gray As was studied in LDA, where its volume equals 20.5 Å³/atom. In the lab, it shows a volume of 21.52 Å³/atom (299 K, diffraction). Within PBEsol, tetragonal aluminum indium antimonide (AlInSb2) (No. 115) is found to have a volume of 31.8 Å³/atom. Within MACE-MPA-0+D3(BJ) (machine-learned potential), triclinic calcium aluminum gallium oxide (Ca2Al7GaO14) (No. 1) is found to have a volume of 12.7 Å³/atom. hexagonal K5AuAsP (No. 186) was studied in PBEsol, where its volume equals 32.5 Å³/atom.